{"compound": "geikielite (MgTiO3)", "method": "CHGNet 0.3.0 (machine-learned potential)", "average volume per atom [Å3/atom]": 11, "experiment": "volume = 10.26 Å³/atom (diffraction)"}
{"compound": "Hf2NbC3", "space_group": "P-3m1, no. 164", "method": "OFR2", "density of states within about 0.2 eV of the Fermi energy [states/eV per atom]": 0.264}
{"compound": "Ba2AgAuP2", "space_group": "P-6m2, no. 187", "method": "r²SCAN", "enthalpy of formation [eV atom⁻¹]": -1.0}
{"compound": "rhombohedral Bi2Se3", "space_group": "R-3m, no. 166", "method": "GFN1-xTB (tight binding)", "lowest q = 0 optical phonon frequency ν_opt (minus sign if imaginary) [cm-1]": 46.33}